Computed values

1. triclinic Hg10SSeTe8 (P1, triclinic): HSE06 computed gap between filled and empty levels 0.047 eV
2. SrLa$_{3}$Ti$_{4}$O$_{12}$ (#25): mBEEF density of states within about 0.4 eV of the Fermi level 0.407 states/eV per atom
3. Cu$_{4}$Te$_{2}$S (#11), neutral N interstitial defect (N$_{\mathrm{i}}$), supercell of 28 atoms: PBEsol density of states within about 0.4 eV of the Fermi level 0.450 states/eV per atom
4. AgNCO (Cmcm): DD-RSH-CAM computed widest gap near the Fermi level 4.600 eV, computed gap between filled and empty levels 4.600 eV; vs experiment: optical gap 4.0 eV (optical)
5. Au3In2Sn (P21/m), (010) surface, 5.8 Å film: HSE06 density of states within about 0.2 eV of the Fermi level 0.307 states/eV per atom
6. LaIr$_{2}$In$_{2}$ (100) (#139), 6.4-Å-thick slab: HSEsol+SOC (remark: doubtful: it includes the strain energy of another functional's geometry) surface energy 1.34 J/m²
7. Sc3TaNb2C6 (C2/m): PBEsol+DMFT largest lasting moment of a d shell in the paramagnet 0.000 μB, largest instantaneous moment of a d shell 1.624 μB, mass enhancement of the quasiparticles 1.010
8. Cu$_{17}$In$_{2}$ (#166), Ge atom occupying an In lattice site (GeIn), site fraction 1/4: PET-OMat-S (machine-learned potential) substitution energy 0.86 eV